| formula | symmetry | case | experiment | functional | remark | result |
|---|---|---|---|---|---|---|
| S1 Te2 Zn3 | C222, No. 21 | - | - | r²SCAN | - | volume 23 Å³ per atom |
| Al1 As6 In6 Sb1 | R3m, No. 160 | - | - | PET-MAD-S 1.6 (machine-learned potential) | without LO-TO splitting | highest zone-center phonon 366 cm⁻¹ |
| c-Zr$_3$N$_4$ | I$\bar{4}$3d, No. 220 | -2% equibiaxial strain in (001) | unstrained Zr3N4 (I-43d): volume = 10.94 Å³/atom (diffraction) | r²SCAN | - | volume 11 Å³ per atom |
| MgZnTe2 | I-42d | +0.5% biaxial strain in the (110) plane | - | HSE | - | lowest optical phonon at the zone centre (negative if imaginary) 57.85 cm⁻¹ |
| Hf2 N4 Ru1 Ti1 | P2/m, No. 10 | - | - | HSE | - | theoretical band gap 0.0 eV |
| Mg2 Se2 Sn1 Te2 | P2, No. 3 | pressurized to 6 GPa | - | r²SCAN | - | volume 27 Å³ per atom |
| B2 Co1 Pt1 | Amm2, No. 38 | lattice parameters set to CoNiB$_2$ values | - | HSE | - | density of states within about 0.2 eV of the Fermi level 0.240 states/eV per atom; mean Fermi velocity 6.949 10⁵ m/s |
| As2 S1 Sc3 | P$\bar{3}$m1, No. 164 | - | - | GGA-PBEsol | - | resistivity times mean free path, ρλ (in the basal plane) 17.54 10⁻¹⁶ Ω m²; resistivity times mean free path, ρλ (along c) 21.59 10⁻¹⁶ Ω m²; Poisson's ratio (Hill average) 0.229; longitudinal speed of sound in a polycrystal 6.243 km/s; transverse speed of sound in a polycrystal 3.701 km/s; elastic Debye temperature 458.2 K |
| As2 B3 Sb1 | Imm2, No. 44 | uniaxial strain ∥ [010]: -1.5% | - | r²SCAN | - | volume 15 Å³ per atom |
| Ba1 Cu1 Si2 | R$\bar{3}$m, No. 166 | - | - | r²SCAN | doubtful | mean Fermi velocity 6.202 10⁵ m/s |
| Al2 Mg1 Se4 | P$\bar{4}$2m, No. 111 | - | - | r2SCAN+D3(BJ) | doubtful | hole mass (harmonic mean over directions) 0.859 m_e |
| Ca1 Lu1 O1 P1 | R$\bar{3}$m, No. 166 | - | - | GGA-PBEsol | without LO-TO splitting | highest zone-center phonon 513 cm⁻¹ |